Calculated properties

Calculations on orthorhombic K4CaSi3O9 in Ama2 with r2SCAN yield a volume of 15 A^3/atom. With r2SCAN+U, we obtain for Sr2NiF8 in C2/m a volume of 15 A^3/atom. Calculations on Li6AsS5At in P1 with r2SCAN yield a volume of 21 A^3/atom. Calculations on cubic Cs2LiIr(CN)6 in Fm-3m with r2SCAN yield a volume of 19 A^3/atom. In the lab, it shows a volume of 19.25 Å³/atom (diffraction). Calculations on orthorhombic La2Pd5Zn3 in Ibam with r2SCAN yield a volume of 19 A^3/atom. Calculations on TiOF in Pmmn with r2SCAN+U+rVV10 yield a volume of 11 A^3/atom. With r2SCAN, we obtain for Ca2PtGe3 in Fmmm a volume of 22 A^3/atom. In experiments on Ca2PtGe3 (P6/mmm), the volume is 21.75 Å³/atom (diffraction). With r2SCAN, we obtain for Cu2TiS3 in Cc a volume of 19 A^3/atom.